CdHgZn2S4 [#156], (11-20) slab, 9.8 Å thick film / DFT-PBE / ionization energy 5.8 eV
Si3Ge2C3 [Fmm2], (110) surface, 4.7 Å film / DFT-PBEsol / ionization energy 4.5 eV
BiSbSe2Te, sheet / DFT-PBEsol / ionization energy 5.6 eV
MgTe, slab model of the (10-10) surface, around 7 angstroms thick, outermost tellurium swapped out for sulfur / PBEsol+D4 / ionization energy 5.4 eV
HfZr2Se6 [#148], isolated sheet, thickness 1 layer / DFT (LDA) / ionization energy 5.8 eV
LiGaS2 [Pna21], (010) surface, 7.9 Å film / DFT-PBEsol / ionization energy 6.4 eV
CuPt-ordered InAlP2 [#160], (11-20) slab, 4.0 Å thick film / DFT-PBE / ionization energy 5.8 eV
monoclinic KO3Cl [P21/m], (010) surface, 5.6 Å film / DFT-PBEsol / ionization energy 6.9 eV
α-cristobalite SiO2 [P41212], (001) surface, 5.3 Å film / rev-vdW-DF2 / ionization energy 8.0 eV; vs expt.: SiO2 (amorphous): ionisation energy 9.4 eV
orthorhombic CsPbBr3, (010) slab, 7.0 Å thick film / PBEsol+D3 / ionization energy 6.1 eV; vs expt.: CsPbBr3 (orthorhombic perovskite, Pnma): ionisation energy 6.53 eV (film, UPS with fitted band onset)
Bi2Sb4Te9 [#12], isolated sheet, thickness 1 layer / DFT (LDA) / ionization energy 5.0 eV
β-Si3N4, (0001) slab, 7.2 Å thick film / DFT-r2SCAN / ionization energy 5.9 eV
high-temperature clinoenstatite (MgSiO3) [C2/c], (001) surface, 9.8 Å film / r²SCAN+rVV10 / ionization energy 6.5 eV
Al2PSb [#156], (11-20) slab, 6.1 Å thick film / DFT-PBE / ionization energy 5.2 eV
SnS2, neutral sulfur vacancy in a sheet, supercell of 36 atoms / HSE06@PBE / ionization energy 6.2 eV
TiSnO4 [Cmmm], (010) surface, 10.1 Å film / DFT-PBE / ionization energy 7.1 eV
HfTiO4 [#13], (001) slab, 7.6 Å thick film / DFT-r2SCAN / ionization energy 6.3 eV
beta-Ag2Te [P21/c], (010) surface, 8.8 Å film / DFT-r2SCAN / ionization energy 4.9 eV
HfO2 [P42/nmc], (100) surface, 7.1 Å film / HSE06@PBE / ionization energy 7.0 eV
BiTeCl [#186], isolated sheet, thickness 1 layer / HSE06@PBE (remark: doubtful) / ionization energy 7.2 eV
BiSb3SeTe5 [Cm], sheet, 1 layer / PBE+D3(BJ) / ionization energy 4.9 eV
theta-Al2O3, (001) slab, 21.9 Å thick film / DFT (LDA) / ionization energy 7.0 eV
Mg2SnBr6, neutral magnesium vacancy in a sheet, supercell of 27 atoms / PBEsol+D3(BJ) / ionization energy 6.4 eV
Sb4S3Te3 [#8], isolated sheet, 2-layer-thick film / rev-vdW-DF2 (remark: doubtful) / ionization energy 5.8 eV
MgIn2HfO6 [#164], (11-20) slab, 3.5 Å thick film / HSE06@PBE / ionization energy 7.3 eV
Cu2InAlO4 [P-3m1], (10-10) surface, 5.4 Å film / PBE+U+D3(BJ) / ionization energy 5.3 eV
ZnCo3Br8, isolated sheet / DFT-PBEsol / ionization energy 5.8 eV
SnSiGe2 [#160], (11-20) slab, slab thickness 6.2 Å, H-passivated / DFT-PBE / ionization energy 4.7 eV
rock-salt RbH [#225], (110) slab, 4.2 Å thick film / DFT-PBEsol / ionization energy 3.3 eV
InGaO3 [#148], (0001) slab, 19.1 Å thick film / DFT-PBE / ionization energy 6.1 eV
cubic CdS [#216], (110) slab, 12.6 Å thick film / rSCAN / ionization energy 6.3 eV; vs expt.: CdS (phase not stated): ionisation energy 6.7 eV (single crystal, (110) face, 1x1 surface)
GeSiO4 [#4], (001) slab, 7.0 Å thick film / HSE06@PBE / ionization energy 9.5 eV